Ti7IrSi8 in Pm, +1% biaxial strain in the (001) plane; PBEsol; density of states within about 0.4 eV of the Fermi level 0.493 states/eV per atom; energy relative to the unstrained cell 2.270 meV/atom; mean in-plane stress, positive in tension 2.675 GPa
monoclinic Sc₄InAlN₆ in C2/m, uniaxially strained by +2% along [001]; PBE (remark: doubtful); static permittivity 59.0
orthorhombic Pt₁₀AuAlP₂ in Pmmm; MACE-MPA-0 (machine-learned potential); lowest optical phonon at the zone centre (negative if imaginary) 51.08 cm⁻¹
trigonal HfTi₂C₃ in P3̄m1; WC; calculated band gap 0.00 eV
trigonal ScGa₃Al₂N₆ in P3m1; HSE03; calculated smallest direct gap 3.485 eV
trigonal In₃P₂Sb in P3m1; PBEsol; bulk modulus 56 GPa
tetragonal ScSi₂TaO₈ in I4̄m2; revTPSS; mean electron mass 1.72 m_e
monoclinic Hf₆C₅ in C2/m, +1.6% isotropic strain within the (001) plane; AM05; density of states within about 0.4 eV of the Fermi level 0.237 states/eV per atom
monoclinic PdNi₇Ge₄Si₄ in Pm, uniaxially strained by +1.6% along [001], zero transverse strain; PET-MAD-S 1.6 (machine-learned potential); energy relative to the unstrained cell 2.032 meV/atom; uniaxial stress, positive in tension 3.018 GPa
zinc-blende CdTe in F-43m; LDA; volume 32.6 Å³/atom; vs lab value: volume = 34.01 Å³/atom (diffraction)
SnSiO4 in P21, +0.75% shear strain between [001] and [010]; optB86b-vdW; calculated band gap 3.11 eV
L12 YPt3 in Pm-3m; LDA (remark: doubtful); density of states within about 0.2 eV of the Fermi level 0.646 states/eV per atom; mean Fermi velocity 4.247 10⁵ m/s